{"compound": "B6As", "space_group": "R-3m", "system": "(10-11) surface, 9.7 Å film", "method": "DFT (LDA)", "calculated E_gap [eV]": 0.2, "observed": "bulk B6As (R-3m): band gap 3.47 eV (0 K, photoluminescence at 8-294 K)"}
{"compound": "SnPb2Se3", "space_group": "I4/mmm", "method": "DFT-HSE06", "calculated E_gap [eV]": 0.3, "observed": "SnPb2Se3 (alloy, Fm-3m): band gap 0.1 eV (film, doped, 2 K, infrared Landau-level magneto-spectroscopy)"}
{"compound": "beryllium dichloride", "space_group": "P-3m1", "system": "sheet, layer count 1", "method": "PBE+D3(BJ)", "calculated E_gap [eV]": 5.9}
{"compound": "fcc elemental barium", "method": "DFT-r2SCAN", "calculated E_gap [eV]": 0.0, "observed": "Ba (Im-3m): band gap 0 eV (a metal, no gap)"}
{"compound": "BiSb3Se2Te4", "space_group": "Pm", "system": "sheet, 2 layers", "method": "r2SCAN+D3(BJ)", "calculated E_gap [eV]": 0.6}
{"compound": "AlIn4GaTe3Se3", "system": "sheet", "method": "HSE06@PBE", "calculated E_gap [eV]": 2.2}
{"compound": "WGeSi", "space_group": "P4/mmm", "system": "(1 1 0) surface plane, thickness t = 9.2 Å", "method": "DFT-PBEsol", "calculated E_gap [eV]": 0.0}
{"compound": "Ge2Sc2Se5", "space_group": "P-3m1", "system": "sheet, 1 layer", "method": "rev-vdW-DF2", "calculated E_gap [eV]": 0.9}
{"compound": "GaIn2P2Sb", "space_group": "P3m1", "system": "(11-20) surface plane, thickness t = 4.3 Å", "method": "DFT-HSE06", "calculated E_gap [eV]": 2.2}
{"compound": "hexagonal cadmium(II) telluride", "system": "(11-20) surface plane, thickness t = 13.8 Å", "method": "PBE0@PBE", "calculated E_gap [eV]": 2.7, "observed": "CdTe (wurtzite, P63mc): band gap 1.53 eV (nanostructure, micro-photoluminescence)"}
{"compound": "Na2CrO4", "space_group": "Cmcm", "method": "DFT-r2SCAN", "calculated E_gap [eV]": 3.2}
{"compound": "Au2AgRb3C6N6", "space_group": "P-1", "method": "PBE+D3", "calculated E_gap [eV]": 3.2}
{"compound": "ZrTaN", "system": "(100) film, ca. 8 Å thick, outermost zirconium exchanged for hafnium", "method": "AM05", "calculated E_gap [eV]": 0.0}
{"compound": "wurtzite GaN", "space_group": "P63mc", "method": "DFT-PBE", "calculated E_gap [eV]": 1.7, "observed": "band gap 3.4 eV (bulk)"}
{"compound": "B19 IrW", "system": "(1 0 0) surface plane, thickness t = 6.7 Å", "method": "DFT (LDA)", "calculated E_gap [eV]": 0.0}
{"compound": "molybdenum(IV) telluride", "system": "sheet", "method": "revPBE", "calculated E_gap [eV]": 0.0}
{"compound": "VGaC2", "space_group": "P63mc", "system": "(11-20) surface plane, thickness t = 6.6 Å", "method": "DFT (LDA)", "calculated E_gap [eV]": 0.5}
{"compound": "stishovite (silicon(IV) oxide)", "space_group": "P42/mnm", "system": "(0 0 1) surface plane, thickness t = 8.1 Å", "method": "DFT-PBE", "calculated E_gap [eV]": 2.4, "observed": "bulk SiO2 (P42/mnm): optical gap 8.75 eV (single crystal, 290 K, optical absorption threshold)"}
{"compound": "ZnMnTe2", "space_group": "Pnnm", "method": "DFT (LDA)", "calculated E_gap [eV]": 0.0, "observed": "ZnMnTe2 (alloy, F-43m): optical gap 2.0 eV (UV-vis-NIR absorption edge)"}
{"compound": "NbSeTe", "space_group": "P63mc", "system": "sheet, 3 ML", "method": "PBE+rVV10L", "calculated E_gap [eV]": 0.0}
{"compound": "LiP5", "space_group": "Pna21", "system": "(1 0 0) surface plane, thickness t = 15.8 Å", "method": "DFT-HSE06", "remark": "doubtful: the cells may differ in a second way, such as a distortion that only some of them made, so their differences needn't come from the stated change", "calculated E_gap [eV]": 1.4}
{"compound": "GaInO3", "space_group": "R-3", "method": "PBE0@PBE", "calculated E_gap [eV]": 3.6, "observed": "GaInO3 (β-Ga2O3 type, C2/m): band gap 3.3 eV (approximate)"}
{"compound": "Sn2STe", "space_group": "Cm", "system": "(0 1 0) surface plane, thickness t = 4.3 Å", "method": "DFT-r2SCAN", "calculated E_gap [eV]": 1.4}
{"compound": "MoWTe4", "space_group": "Pmma", "system": "sheet, 3 ML", "method": "HSE06@PBE", "calculated E_gap [eV]": 1.3}
{"compound": "Cd2HgSeTe2", "space_group": "P3m1", "method": "DFT-HSE06", "calculated E_gap [eV]": 0.4}
{"compound": "HfSiC2", "space_group": "R3m", "system": "(11-20) surface plane, thickness t = 8.2 Å", "method": "PBE0@PBE", "calculated E_gap [eV]": 2.1}
{"compound": "GeSiCSn", "space_group": "P3m1", "method": "revPBE", "calculated E_gap [eV]": 0.0}
{"compound": "TaCrC2", "space_group": "R-3m", "system": "(10-10) surface plane, thickness t = 5.3 Å", "method": "DFT-PBE", "calculated E_gap [eV]": 0.0}
{"compound": "ZnBe2F6", "space_group": "C222", "method": "HSE06@PBE", "calculated E_gap [eV]": 8.4}
{"compound": "Ge3Sn3N8", "space_group": "Pm", "method": "PBE0@PBE", "calculated E_gap [eV]": 2.4}
{"compound": "Hf4S4Te3Se", "system": "sheet", "method": "DFT-PBE", "calculated E_gap [eV]": 0.0}
{"compound": "HgCdS2", "space_group": "P3m1", "system": "(11-20) surface plane, thickness t = 6.2 Å", "method": "HSE06@PBE", "calculated E_gap [eV]": 2.5}